Within DFT-r2SCAN, YSc2Hf3N6 [C2/m] (+3% biaxial strain in the (010) plane) is found to have a unit-cell edge length a of 5.755 Å, a lattice parameter b of 9.541 Å, a c-axis length of 5.787 Å, a density of 8.843 g/cm³, an average nearest-neighbor distance of 2.262 Å and a shortest N–neighbor distance in the first coordination shell of 2.214 Å. trigonal HfPt₂S₂Se₄ [#156] (at 0.5 gigapascals) was studied in HSE06+D3, where its unit-cell edge length a equals 3.658 Å, its c-axis length equals 16.61 Å, its density equals 8.187 g/cm³, its average nearest-neighbor distance equals 2.495 Å, its shortest S–neighbor distance in the first coordination shell equals 2.413 Å and its maximum first-shell S–neighbour separation r_max equals 2.525 Å. trigonal BaRhSO₆ [#149] was studied in DFT-r2SCAN, where its unit-cell edge length a equals 4.936 Å, its c-axis length equals 5.703 Å, its density equals 5.082 g/cm³, its average nearest-neighbor distance equals 1.820 Å, its shortest Ba–neighbor distance in the first coordination shell equals 2.656 Å and its maximum first-shell Ba–neighbour separation r_max equals 2.656 Å. monoclinic MgGaF₅ [#15] (-1.2% biaxial strain parallel to (100)) was studied in DFT-HSE06, where its unit-cell edge length a equals 8.413 Å, its lattice parameter b equals 5.930 Å, its c-axis length equals 7.370 Å, its density equals 3.821 g/cm³, its average nearest-neighbor distance equals 1.869 Å and its shortest F–neighbor distance in the first coordination shell equals 1.826 Å. KCoNiF6 [Imma] was studied in PBE+U, where its unit-cell edge length a equals 7.220 Å, its lattice parameter b equals 7.334 Å and its c-axis length equals 10.21 Å. Within DFT-r2SCAN, YbCo2Ga2 [I4/mmm] (-2% biaxial strain in the (001) plane) (remark: doubtful) is found to have a unit-cell edge length a of 3.938 Å, a c-axis length of 10.07 Å and a strain along the (001) plane normal of 2.534 %. Within DFT-r2SCAN, SnGe2SiO8 [Cmmm] is found to have a unit-cell edge length a of 6.218 Å, a lattice parameter b of 6.336 Å, a c-axis length of 5.847 Å, a density of 6.056 g/cm³ and an average nearest-neighbor distance of 1.857 Å. Within DFT-r2SCAN, tetragonal Pb₂CdSSe₂ [#107] (+1.6% biaxial strain parallel to (001)) is found to have a unit-cell edge length a of 4.315 Å, a c-axis length of 17.59 Å, a density of 7.271 g/cm³, an average nearest-neighbor distance of 2.770 Å, a shortest Pb–neighbor distance in the first coordination shell of 2.856 Å and a maximum first-shell Pb–neighbour separation r_max of 3.258 Å. Within DFT-r2SCAN, rhombohedral Al₅N₃PAs [#160] (at 10 gigapascals) (remark: doubtful: the cell's symmetry or starting geometry may have kept it from a lower structure) is found to have a unit-cell edge length a of 3.059 Å, a c-axis length of 47.44 Å, a density of 3.666 g/cm³, an average nearest-neighbor distance of 2.015 Å, a shortest P–neighbor distance in the first coordination shell of 2.238 Å and a maximum first-shell P–neighbour separation r_max of 2.448 Å. Within DFT-r2SCAN, tetragonal SbSeO [#139] is found to have a unit-cell edge length a of 3.880 Å, a c-axis length of 15.32 Å, a density of 6.241 g/cm³ and an average nearest-neighbor distance of 2.308 Å. tetragonal HfPd₂In [#123] was studied in DFT-r2SCAN, where its unit-cell edge length a equals 3.366 Å, its c-axis length equals 6.390 Å, its density equals 11.61 g/cm³, its average nearest-neighbor distance equals 2.831 Å, its shortest Pd–neighbor distance in the first coordination shell equals 2.793 Å and its maximum first-shell Pd–neighbour separation r_max equals 2.945 Å. trigonal Cs₂PdTeO₆ [#164] was studied in DFT-r2SCAN, where its unit-cell edge length a equals 6.440 Å, its c-axis length equals 5.350 Å, its density equals 5.149 g/cm³ and its average nearest-neighbor distance equals 2.219 Å. tetragonal SrLaCu₂Ge₁₂ [#139] was studied in DFT-r2SCAN, where its unit-cell edge length a equals 7.029 Å, its c-axis length equals 13.31 Å, its density equals 6.185 g/cm³, its average nearest-neighbor distance equals 2.596 Å, its shortest Cu–neighbor distance in the first coordination shell equals 2.622 Å and its maximum first-shell Cu–neighbour separation r_max equals 2.910 Å. Within DFT-HSE06, CaSnTeO6 [P312] is found to have a unit-cell edge length a of 5.273 Å, a c-axis length of 5.041 Å, a density of 5.232 g/cm³, an average nearest-neighbor distance of 1.994 Å, a shortest Ca–neighbor distance in the first coordination shell of 2.418 Å and a maximum first-shell Ca–neighbour separation r_max of 2.418 Å. beta-CrPO4 [Cmcm] (spins alternating (001) planes) was studied in DFT-PBEsol, where its unit-cell edge length a equals 5.186 Å, its lattice parameter b equals 7.811 Å, its c-axis length equals 6.030 Å, its density equals 3.997 g/cm³ and its average nearest-neighbor distance equals 1.607 Å. In experiments on CrPO4 (Cmcm), a = 5.165, b = 7.75, c = 6.131 Å (on the paper's own axes). Within DFT-r2SCAN, monoclinic Ge₃SiC₄ [#6] is found to have a unit-cell edge length a of 4.661 Å, a lattice parameter b of 2.887 Å, a c-axis length of 7.242 Å, a density of 5.014 g/cm³, an average nearest-neighbor distance of 1.766 Å and a conventional unit-cell parameter β of 92.25 deg. Within DFT-r2SCAN, orthorhombic MgSnZn₂O₄ [#25] is found to have a unit-cell edge length a of 3.387 Å, a lattice parameter b of 7.049 Å, a c-axis length of 4.649 Å, a density of 5.054 g/cm³ and an average nearest-neighbor distance of 2.002 Å. Within DFT-r2SCAN, cubic CuCr₅Se₈ [#216] is found to have a unit-cell edge length a of 10.49 Å, a density of 5.503 g/cm³, an average nearest-neighbor distance of 2.449 Å, a shortest Cr–neighbor distance in the first coordination shell of 2.436 Å and a maximum first-shell Cr–neighbour separation r_max of 2.557 Å. Cu4In2Al2S6TeSe [P1] was studied in DFT-HSE06, where its unit-cell edge length a equals 6.755 Å, its lattice parameter b equals 6.818 Å, its c-axis length equals 7.865 Å, its density equals 4.541 g/cm³, its average nearest-neighbor distance equals 2.341 Å and its shortest S–neighbor distance in the first coordination shell equals 2.267 Å. orthorhombic InSb [#53] (uniaxial strain ε = -3% along [001]) was studied in DFT-r2SCAN, where its unit-cell edge length a equals 5.898 Å, its lattice parameter b equals 24.61 Å, its c-axis length equals 3.064 Å, its density equals 7.066 g/cm³, its average nearest-neighbor distance equals 3.058 Å and its shortest Sb–neighbor distance in the first coordination shell equals 3.042 Å. In experiments on unstrained InSb (F-43m), the density is 5.775 g/cm³ (298 K). orthorhombic Ba₂ZnAl [#44] (-0.75% biaxial strain parallel to (100)) was studied in DFT-r2SCAN, where its unit-cell edge length a equals 4.080 Å, its lattice parameter b equals 5.738 Å, its c-axis length equals 11.03 Å, its density equals 4.719 g/cm³ and its average nearest-neighbor distance equals 3.032 Å. monoclinic LaAlTiO₅ [#15] (-3% biaxial strain parallel to (001)) was studied in DFT-HSE06, where its unit-cell edge length a equals 6.641 Å, its lattice parameter b equals 8.673 Å, its c-axis length equals 7.162 Å, its density equals 5.085 g/cm³, its average nearest-neighbor distance equals 1.868 Å and its shortest La–neighbor distance in the first coordination shell equals 2.279 Å. In4AlN4As [R3m] was studied in DFT-r2SCAN, where its unit-cell edge length a equals 3.554 Å, its c-axis length equals 45.45 Å, its density equals 6.185 g/cm³, its average nearest-neighbor distance equals 2.132 Å, its shortest Al–neighbor distance in the first coordination shell equals 1.865 Å and its maximum first-shell Al–neighbour separation r_max equals 2.113 Å. Within DFT-r2SCAN, triclinic CsGeTaS₅ [#2] (at 2 gigapascals) is found to have a unit-cell edge length a of 6.982 Å, a lattice parameter b of 7.001 Å, a c-axis length of 8.992 Å, a density of 4.586 g/cm³, an average nearest-neighbor distance of 2.404 Å and a shortest S–neighbor distance in the first coordination shell of 2.185 Å. Measurements on CsGeTaS5 (P-1) find a = 7.012, b = 7.202, c = 9.267 Å (cell quoted from ICSD entry 417875, on the paper's own axes). Measurements on CsGeTaS5 (triclinic, P-1) at ambient pressure find a density of 4.363 g/cm³ (calculated from X-ray cell). monoclinic ZnInGeAs₃ [#8] was studied in DFT-r2SCAN, where its unit-cell edge length a equals 13.59 Å, its lattice parameter b equals 4.101 Å, its c-axis length equals 5.827 Å, its density equals 5.401 g/cm³, its average nearest-neighbor distance equals 2.465 Å and its conventional unit-cell parameter β equals 115.3 deg. monoclinic TiNb₄ [#12] (uniaxial strain ε = -0.8% along [100]) was studied in DFT-r2SCAN, where its unit-cell edge length a equals 13.73 Å, its lattice parameter b equals 4.634 Å, its c-axis length equals 2.825 Å, its density equals 7.838 g/cm³, its average nearest-neighbor distance equals 2.807 Å and its shortest Ti–neighbor distance in the first coordination shell equals 2.825 Å. Within DFT-HSE06, rhombohedral SiGe₄ [#166] is found to have a unit-cell edge length a of 3.975 Å, a c-axis length of 48.65 Å, a density of 4.768 g/cm³, an average nearest-neighbor distance of 2.426 Å, a shortest Si–neighbor distance in the first coordination shell of 2.405 Å and a maximum first-shell Si–neighbour separation r_max of 2.405 Å. TiBi2FeO6 [R3] was studied in DFT-PBEsol, where its unit-cell edge length a equals 5.612 Å, its c-axis length equals 13.57 Å, its density equals 8.313 g/cm³ and its average nearest-neighbor distance equals 2.034 Å. orthorhombic La₂Rh₂PdSn₃ [#38] (-1% biaxial strain parallel to (001)) was studied in DFT-r2SCAN, where its unit-cell edge length a equals 4.490 Å, its lattice parameter b equals 4.314 Å, its c-axis length equals 19.33 Å, its density equals 8.392 g/cm³, its average nearest-neighbor distance equals 2.804 Å and its shortest La–neighbor distance in the first coordination shell equals 3.378 Å. Within rev-vdW-DF2, rhombohedral Pb₃Te₄ [#166] is found to have a unit-cell edge length a of 4.478 Å, a c-axis length of 41.49 Å, a density of 7.825 g/cm³ and an average nearest-neighbor distance of 3.159 Å. Within DFT-PBEsol, orthorhombic SrPdFeAs₂ [#22] is found to have a unit-cell edge length a of 5.862 Å, a lattice parameter b of 5.867 Å, a c-axis length of 11.18 Å, a density of 6.906 g/cm³, an average nearest-neighbor distance of 2.615 Å and a shortest Sr–neighbor distance in the first coordination shell of 3.290 Å. monoclinic AsOF [#4] (+0.5% biaxial strain parallel to (010)) was studied in rev-vdW-DF2, where its unit-cell edge length a equals 4.022 Å, its lattice parameter b equals 4.396 Å, its c-axis length equals 5.661 Å, its density equals 3.666 g/cm³, its average nearest-neighbor distance equals 1.814 Å and its shortest F–neighbor distance in the first coordination shell equals 1.824 Å.